DFT results

At the HSE06+D3 level, Ga₂Si₄O₁₁ [P-1, No. 2] shows a mean atomic volume of 13.7 Å^3/atom. At the DFT-PBEsol level, LaLu₃As₄ [Cmmm, No. 65] shows a mean atomic volume of 23.7 Å^3/atom. At the DFT-r2SCAN level, LiNGeO [R-3, No. 148] shows a mean atomic volume of 13.4 Å^3/atom. According to DFT (LDA), A15 Ti3Ir [Pm-3n] has a mean atomic volume of 14.8 Å^3/atom. Experiment gives it a volume of 15.71 Å³/atom (diffraction). At the MACE-MPA-0 (machine-learned potential) level, LaY2RhPd2Ge3 [Amm2] shows a mean atomic volume of 20.5 Å^3/atom. According to DFT-r2SCAN, Rb₄HfS₄ [I-42m, No. 121] has a mean atomic volume of 45.0 Å^3/atom. According to DFT-PBEsol, Co₂Ru₄Ni₆Cu₃ [C2/m, No. 12] (-0.75% strain applied along the [010] axis) has a mean atomic volume of 11.4 Å^3/atom. According to r2SCAN+D3(BJ), AlGeS₃ [P-31m, No. 162] has a mean atomic volume of 20.0 Å^3/atom. According to DFT (LDA), InAl₂AsSb₂ [Cm, No. 8] has a mean atomic volume of 28.1 Å^3/atom. According to DFT-r2SCAN, BaZn₂Bi₂ [I4/mmm, No. 139] has a mean atomic volume of 28.4 Å^3/atom. At the r2SCAN+rVV10 level, PbNb₂O₂F₈ [P-1, No. 2] shows a mean atomic volume of 17.6 Å^3/atom. At the DFT-r2SCAN level, IrBiTe [Pmn2₁, No. 31] shows a mean atomic volume of 24.6 Å^3/atom. At the MACE-MPA-0 (machine-learned potential) level, AuCo₂Sn₂ [Pmma, No. 51] shows a mean atomic volume of 16.7 Å^3/atom. According to MS-PBEl, NaMnAsO₄ [I-4, No. 82] (↑↑ spin arrangement) has a mean atomic volume of 16.3 Å^3/atom. Experiment gives NaMnAsO4 (Pnma) a volume of 12.76 Å³/atom (diffraction). According to DFT-r2SCAN, Cu₆MoO₈ [Pm-3, No. 200] (-2.4% strain applied along the [110] axis) has a mean atomic volume of 10.8 Å^3/atom. At the DFT-r2SCAN level, CoNi₂InSb [P-6m2, No. 187] (-0.75% strain applied along the [1-100] axis) shows a mean atomic volume of 15.3 Å^3/atom. According to rev-vdW-DF2, VWAl [P3m1, No. 156] has a mean atomic volume of 14.6 Å^3/atom. According to MACE-MPA-0 (machine-learned potential), palladium (Pd) [Fm-3m, No. 225] has a mean atomic volume of 15.5 Å^3/atom. In experiments on it, the volume is 14.75 Å³/atom (diffraction). At the PET-OMat-S (machine-learned potential) level, TiAl3-type InPd₃ shows a mean atomic volume of 16.4 Å^3/atom. According to DFT (LDA), ScCu₂Zn [Fm-3m, No. 225] has a mean atomic volume of 13.6 Å^3/atom. According to DFT-HSE06, FeGaO₄ [I4₁md, No. 109] has a mean atomic volume of 9.5 Å^3/atom. At the DFT-PBEsol level, Al₂Ti₂O₇ [C2/c, No. 15] (+0.75% strain applied along the [001] axis) shows a mean atomic volume of 11.9 Å^3/atom. According to DFT-r2SCAN, ordered Nb₀.₅Ta₁.₅C [C2/m, No. 12] has a mean atomic volume of 13.9 Å^3/atom. At the rSCAN level, Au₂SnSb [P4/mmm, No. 123] shows a mean atomic volume of 23.2 Å^3/atom.